Calculated properties

PET-MAD-S 1.6 (machine-learned potential) predicts that cubic Hf3Al (Pm-3n) has a longitudinal speed of sound in a polycrystal of 3.799 km/s, a transverse speed of sound in a polycrystal of 2.041 km/s and an elastic Debye temperature of 247.6 K.
DFT (r2SCAN) predicts that orthorhombic PtGeS (Pca21) has a hole mass (harmonic mean over directions) of 0.385 m_e, a shear modulus (Hill average) of 86.47 GPa, a Young's modulus (Hill average) of 217.1 GPa, a Poisson's ratio (Hill average) of 0.256 and a longitudinal speed of sound in a polycrystal of 5.211 km/s.
PET-OMat-S (machine-learned potential) predicts that tetragonal MgMn2Rh3 (P4/mmm) has a volume of 14.3 Å³ per atom.
DFT (r2SCAN) predicts that Au2AlFeO4 (R-3m) has a formation energy of -1.55 eV per atom.
DFT (PBEsol) gives rhombohedral YSc4N5 (R-3m) (+1% [1-100] uniaxial strain) an energy relative to the unstrained cell of 1.263 meV/atom and a uniaxial stress, positive in tension of 3.567 GPa.
HSEsol gives monoclinic Fe3Co6Ni2Pd4 (Cm) (Cm ordered phase, 33% dissimilar pairs) (remark: doubtful: the cells may be in different spin or electronic states, so their differences needn't come from the stated change) a density of states within about 0.4 eV of the Fermi level of 0.373 states/eV per atom and a spin polarisation near the Fermi level of -39.48 %.
TPSS predicts that CoPt4Ni3 (I4/mmm) has a net magnetic moment of 0.69 μB per atom.
PET-OMAD-S (machine-learned potential) predicts that rhombohedral BePb3Te3S (R3m) has a shear modulus (Hill average) of 6.79 GPa, a Young's modulus (Hill average) of 18.98 GPa, an elastic constant C11 of 41.85 GPa, an elastic constant C12 of 24.01 GPa, an elastic constant C13 of 20.08 GPa and an elastic constant C33 of 71.49 GPa.
DFT (r2SCAN) gives orthorhombic BaGdGe2 (Cmcm) a calculated band gap of 0.00 eV.
HSEsol gives monoclinic C2H7NS (Cc) a calculated band gap of 4.77 eV.
PET-MAD-S 1.6 (machine-learned potential) predicts that trigonal Zr3NbAl2N2 (P3m1) has a volume of 15.8 Å³ per atom.
DFT (PBEsol) predicts that tetragonal Fe2RuAl3 (P4/mmm) (remark: doubtful: it relaxed to a cell whose proportions differ from the given one's by over 8%) has a calculated band gap of 0.00 eV.
DFT (r2SCAN) predicts that orthorhombic Cs2CuMnI5Cl (Fmm2) (++− spin pattern) has a calculated band gap of 0.45 eV.
DFT (PBEsol) gives MnB2 (P6/mmm) (on the lattice of NbB2) a bulk modulus of 46 GPa. Experiment gives unstrained MnB2 (P6/mmm) a bulk modulus of 169.9 GPa (powder, X-ray diffraction in a diamond anvil cell).
PET-OMat-S (machine-learned potential) gives tetragonal Ag2CoSiTe4 (I-4) (remark: not the ground state; without LO-TO splitting) a highest zone-center phonon frequency of 312 cm⁻¹.
N12 gives monoclinic Ge3STe2 (Cm) (remark: doubtful) a hole mass (harmonic mean over directions) of 0.263 m_e.